DFT results

CN₂Ta₃(010) surface in No. 38, slab thickness = 9.2 Å / DFT-PBE / work function 4.1 eV
TiSi (titanium monosilicide) in No. 65, (010)-oriented surface, slab thickness = 10.5 Å / DFT-PBE / work function 3.7 eV
PbSi₂(112̄0) surface in No. 156, slab thickness = 6.3 Å / DFT-PBE / work function 4.6 eV
AsCuSiZr(100) surface in No. 129, slab thickness = 7.3 Å / DFT-PBE / work function 4.5 eV
Ge₂NiPd(100) surface in No. 31, slab thickness = 3.5 Å / DFT-PBEsol / work function 4.9 eV
Bi₂Sb₄Se₃Te₆, tin at the antimony position (site 1 of 2) in a sheet, 12.5% Sn-doped / DFT-PBE / work function 4.9 eV
SrAu2 in P6/mmm, (11-20) surface, 7.2 Å film / WC / work function 3.3 eV
Mo₃W₄(101) surface in No. 139, slab thickness = 9.3 Å / DFT (r2SCAN) / work function 3.9 eV
MoNi₄V(100) surface in No. 12, slab thickness = 6.3 Å / DFT-PBE / work function 4.9 eV
Ag₂Li₃(110) surface in No. 123, slab thickness = 4.5 Å / PBE+D4 / work function 3.3 eV
ordered Zr₀.₅Ti₀.₅Sn(100) surface in No. 31, slab thickness = 8.5 Å / DFT-PBEsol / work function 3.9 eV
FeCo2Ni2 in C2/m, (100) surface, 14.2 Å film / RPBE / work function 4.4 eV
ordered Ta₀.₅Nb₀.₅As₀.₅P₀.₅(010) surface in No. 7, slab thickness = 4.8 Å / RPBE / work function 4.3 eV
Ta2NbGe6 in C222, (001) surface, 13.6 Å film / DFT (r2SCAN) / work function 4.5 eV
rhombohedral GeSe in R3m, sheet, 3 layers / DFT (LDA) (remark: doubtful) / work function 4.0 eV [lab value: GeSe (Pnma): work function = 5.27 eV (photoemission)]
Co₂Fe, (0001) slab, around 12 Å thick, {111} surface in the parent cubic setting, substitutional Pt on the outermost Co sites / DFT (LDA) / work function 5.4 eV